## ordered Ge<sub>0.5</sub>Si<sub>2.5</sub>N<sub>4</sub> [#6], neutral missing Si atom (site 4 of 5), vs. pure elements, 28 atoms/cell
AM05 results
remark: doubtful: it includes the strain energy of another functional's geometry
energy of formation: 11.75 eV

## TiSe [#62]
DFT (LDA) results
density of states N(E) averaged over approximately E<sub>F</sub> ± 0.2 eV: 0.572 states/eV per atom

## FeCoB [#69], (110) slab, 5.3 Å thin film
DFT-r2SCAN results
remark: doubtful: it includes the strain energy of another functional's geometry
E<sub>surf</sub>: 2.66 J/m^2

## ordered Hf<sub>2</sub>Al<sub>0.5</sub>Ga<sub>0.5</sub> [#97]
SevenNet-l3i5 (machine-learned potential) results
ΔE<sub>mix</sub> vs. I4/mcm Hf<sub>2</sub>Ga and I4/mcm Hf<sub>2</sub>Al: -8.028 meV atom⁻¹

## BiSb<sub>3</sub>Se<sub>4</sub>Te<sub>2</sub> [#6], isolated sheet, 1 monolayer
SCAN results
hole effective mass (harmonic mean over directions): 0.703 mₑ

## ordered In<sub>0.25</sub>Ga<sub>0.75</sub>P [#160], As substituting for P (site 1 of 4), substitution level 1/16
PET-OMat-S (machine-learned potential) results
substitution energy: 0.29 eV

## half-Heusler MnNiAs, (110) slab, 8.0 Å thin film
DFT-PBE results
mean nearest-neighbor separation: 2.397 Å
geometric slab thickness excluding atomic radii: 5.981 Å
minimum interatomic distance: 2.351 Å

## L12 MnNi<sub>3</sub>, (111) slab, 6.1 Å thin film
MEAM (force field) results
E<sub>surf</sub>: 1.56 J/m^2

## Ba2TiNbO6 [P4/mmm]
DFT (LDA) results
density of states N(E) averaged over approximately E<sub>F</sub> ± 0.4 eV: 0.222 states/eV per atom

## Ga2AlNAs2 [Imm2], (010) surface, 7.7 Å film
DFT-HSE06 results
valence band maximum below the vacuum level: 4.88 eV

## MoSSe [P-3m1], sheet, 2 layers
PBE0@PBE results
computed bandgap energy: 2.07 eV
expt.: MoSSe (Janus 1H monolayer, P3m1): optical gap 1.75 eV (monolayer, 77 K, photoluminescence)

## Ga3YN4 [P-43m], Cd substituting for Y, 1 in 4
PET-OMat-S (machine-learned potential) results
substitution energy: 4.28 eV